crystal; symmetry; case; lab value; functional; atomic volume [Å³/atom]
fcc copper; -; under 4.5 GPa; Cu (Fm-3m) at ambient pressure: volume = 11.81 Å³/atom (diffraction); DFT (r2SCAN); 11
C₂SiZr; R3m, no. 160; -; -; DFT-PBEsol; 14
rock-salt sodium bromide; -; -; volume = 26.65 Å³/atom (305 K, diffraction); DFT-PBEsol; 26
HgTe; F-43m; -; volume = 34.01 Å³/atom (diffraction); DFT (r2SCAN); 36
beta-CdH₂O₂; -; -; CdH2O2 (Cm): volume = 9.85 Å³/atom (diffraction); PBE+D3(BJ); 10
antiperovskite NSbSr₃; Pm3̄m, no. 221; -; -; PET-MAD-S 1.6 (machine-learned potential); 28
ordered GaP₀.₅Sb₀.₅; P3m1, no. 156; -; -; DFT-PBEsol; 24
CuMgP; P6₃/mmc, no. 194; -; -; DFT-PBEsol; 15